DFT results

| Formula | Space group | Theory | Remark | Result | experimental value |
|---|---|---|---|---|---|
| Ba2InReO6 | Fm-3m | r²SCAN | - | site magnetic moment (max.) 0.94 μB; magnetization 0.17 T; absolute value of the spin polarization at E<sub>F</sub> 100 %; ferromagnetic stabilization energy relative to the lowest competing magnetic order 5 meV per magnetic atom | - |
| orthorhombic LiEuAs | #62 | GGA-PBE | - | site magnetic moment (max.) 6.80 μB; magnetization 1.24 T; absolute value of the spin polarization at E<sub>F</sub> 100 %; ferromagnetic stabilization energy relative to the lowest competing magnetic order 24 meV per magnetic atom | - |
| Zr3Fe3BeGe2 | P-62m | GGA-PBE | - | site magnetic moment (max.) 1.57 μB; magnetization 0.00 T; absolute value of the spin polarization at E<sub>F</sub> 0.0 %; ferromagnetic stabilization energy relative to the lowest competing magnetic order -55 meV per magnetic atom | - |
| monoclinic Li<sub>2</sub>OsNbO<sub>6</sub> | #7 | r²SCAN | - | site magnetic moment (max.) 1.10 μB; magnetization 0.00 T; ferromagnetic stabilization energy relative to the lowest competing magnetic order -264 meV per magnetic atom | - |
| triclinic Rb<sub>2</sub>KCrO<sub>4</sub> | #2 | r²SCAN+U | the magnetic order is undecided | site magnetic moment (max.) 0.77 μB; magnetization 0.08 T; ferromagnetic stabilization energy relative to the lowest competing magnetic order 0.0 meV per magnetic atom | - |
| trigonal Mn<sub>3</sub>W<sub>2</sub>O<sub>12</sub> | #147 | GGA-PBE | - | site magnetic moment (max.) 2.30 μB; magnetization 0.17 T; ferromagnetic stabilization energy relative to the lowest competing magnetic order -32 meV per magnetic atom | - |
| hexagonal EuNb<sub>3</sub>S<sub>6</sub> | #182 | r²SCAN | - | site magnetic moment (max.) 6.65 μB; magnetization 0.00 T; absolute value of the spin polarization at E<sub>F</sub> 0.0 %; ferromagnetic stabilization energy relative to the lowest competing magnetic order -7 meV per magnetic atom | - |
| rhombohedral La<sub>2</sub>Ni<sub>7</sub> | #166 | r²SCAN | - | site magnetic moment (max.) 0.46 μB; magnetization 0.12 T; absolute value of the spin polarization at E<sub>F</sub> 42 % | La2Ni7 (P63/mmc): saturation moment per atom 0.08556 μB (in a saturating field, 4.2 K, magnetisation extrapolated from high field); La2Ni7 (hexagonal Ce2Ni7 type, P63/mmc): ordered moment 0.08 μB (powder, for Ni, magnetization curves) |
| hexagonal Li<sub>2</sub>V<sub>8</sub>O<sub>5</sub>N<sub>5</sub> | #187 | r²SCAN | the magnetic order is undecided | site magnetic moment (max.) 0.25 μB; magnetization 0.00 T; absolute value of the spin polarization at E<sub>F</sub> 0.0 %; ferromagnetic stabilization energy relative to the lowest competing magnetic order -2 meV per magnetic atom | - |
| rhombohedral lead iron tantalate | #160 | r²SCAN+U | - | site magnetic moment (max.) 3.97 μB; magnetization 0.00 T; ferromagnetic stabilization energy relative to the lowest competing magnetic order -155 meV per magnetic atom | Pb2FeTaO6 (alloy, R3m): ordered moment 3.08 μB (for Fe, 10 K, neutron powder diffraction) |
| monoclinic Li<sub>3</sub>Cr<sub>2</sub>VO<sub>6</sub> | #12 | r²SCAN+U | - | site magnetic moment (max.) 2.41 μB; magnetization 0.00 T; ferromagnetic stabilization energy relative to the lowest competing magnetic order -50 meV per magnetic atom | - |
| rhombohedral K2RuSbO6 | R3 | r²SCAN | - | site magnetic moment (max.) 1.57 μB; magnetization 0.00 T; ferromagnetic stabilization energy relative to the lowest competing magnetic order -18 meV per magnetic atom | - |